Calculated properties

Compound  Space group  System  observed  Method  Remark  Result
alpha-NbO2  I41/a  neutral vacancy on the O sublattice (site 2 of 4), 48-atom cell, O-rich  -  LDA  doubtful: it includes the strain energy of another functional's geometry  defect formation enthalpy ΔH_f 6.5 eV
Zr6PtPd  I4/mmm  (100) face, 9.3 Å film  -  HSE06  -  work function φ 3.8 eV
Cr2TeO6  P42/mnm  (001) face, 18.3 Å film  -  r2SCAN  -  highest spin magnetic moment among all atomic sites 2.572 μB
beta-TeI  -  neutral vacancy on the Te sublattice (3-fold site), 24-atom cell, I-rich  -  PBEsol+D3  doubtful: it includes the strain energy of another functional's geometry  defect formation enthalpy ΔH_f 0.0 eV
Fr2TaCl6  Fm-3m  -  -  PBEsol  -  density of states within about 0.4 eV of the Fermi energy 0.808 states/eV per atom
Cs2RbFeF6  Fm-3m  (110) surface, 6.5 Å film  -  LDA  -  computed VBM–CBM gap 1.7 eV
LaTiGe  P4/nmm  (100) surface, 10.3 Å film  -  PBEsol  -  average nearest-neighbor distance 2.765 Å; distance between the top and bottom atomic planes of the slab 8.427 Å; shortest interatomic distance d_min 2.566 Å
La2SeSTe4  Amm2  two-dimensional (2D) nanosheet, 2 layers  -  MS0  -  computed VBM–CBM gap 0.0 eV
Ca3NTe  Pm-3m  neutral Ca vacancy, 40-atom cell  -  r2SCAN  -  density of states within about 0.4 eV of the Fermi energy 0.303 states/eV per atom
Pt5S4  P21/c  -  -  r2SCAN  -  density of states within about 0.4 eV of the Fermi energy 0.290 states/eV per atom
V7Mo2  C2/m  -  -  r2SCAN  -  volume 14 Å3/atom
ZrIr2Zn  Fm-3m  -  -  HISS  -  density of states within about 0.4 eV of the Fermi energy 0.072 states/eV per atom
CaPtAl2  -  (11-20) slab, about 9 Å thick (on the ordered crystal's own axes)  -  HISS  -  computed VBM–CBM gap 0.0 eV
Hf8C3N2  C2/m  neutral C vacancy (site 2 of 2), 26-atom cell, from the pure elements  -  PBEsol  -  defect formation enthalpy ΔH_f 3.3 eV
K4MnCl6  Im-3m  -  -  TM  -  highest spin magnetic moment among all atomic sites 4.463 μB
ScTiAs2  C2/m  -  -  PBEsol  -  formation energy from the elements -1.1 eV atom⁻¹
tetragonal SrHfO3  -  Mg-on-Hf substitution, 1 in 8  -  r2SCAN  -  substitution energy E_sub 8.4 eV
SrHg3  P63/mmc  Na-on-Sr substitution, 1 in 6  -  LDA  -  substitution energy E_sub 0.8 eV
SrCuSF  P4/nmm  -  volume = 16.94 Å³/atom (diffraction)  PBEsol  -  volume 16 Å3/atom
Ga2Al2PSb3  Pmm2  -  -  WC  -  computed VBM–CBM gap 0.2 eV
CoGaB2O6  R-3  Sn-on-Ga substitution, 1 in 4  -  HSE06  -  computed energy gap between occupied and unoccupied states 0.417 eV
Pt2In3  P-3m1  Ir-on-Pt substitution, 1 in 12  -  r2SCAN  -  density of states within about 0.4 eV of the Fermi energy 0.230 states/eV per atom
Nb2VW  Fm-3m  -  -  HSE06  -  computed VBM–CBM gap 0.0 eV
Mg12S10TeSe  C2  -  -  PBEsol  doubtful  hole eff. mass (directional harmonic avg.) 0.857 m₀
Sr3Cr2O8  C2  (100) surface, 8.6 Å film  -  LDA  -  highest spin magnetic moment among all atomic sites 1.469 μB
UAl2  Fd-3m  Sc substituting for U, 1 in 8  -  LDA  -  density of states within about 0.4 eV of the Fermi energy 1.799 states/eV per atom; DOS spin polarization near E_F 35.27 %; total magnetic moment per cell 13.85 μB; highest spin magnetic moment among all atomic sites 1.700 μB
Ni3GeSe4  I-42m  (100) face, 10.7 Å film  -  r2SCAN  -  work function φ 4.9 eV
PdAuSn6Sb2  C2  (100) face, 5.8 Å film  -  LDA  -  density of states within about 0.2 eV of the Fermi energy 0.479 states/eV per atom
Hf4GaGeC2  P-6m2  (11-20) face, 8.2 Å film  -  r2SCAN  -  density of states within about 0.2 eV of the Fermi energy 0.581 states/eV per atom
Hf3Ni2Ge3  Cmcm  -  -  TM  -  density of states within about 0.4 eV of the Fermi energy 0.537 states/eV per atom
cinnabar-type HgTe  -  Mg-on-Hg substitution, 1 in 12  undoped HgTe (phase not stated): band gap = 0.0 eV (zero-gap material)  HISS  -  computed maximum gap around the Fermi energy 1.487 eV; computed energy gap between occupied and unoccupied states 1.487 eV
Zn5SeTe4  I-4  -  -  Stillinger-Weber (force field)  -  volume 27 Å3/atom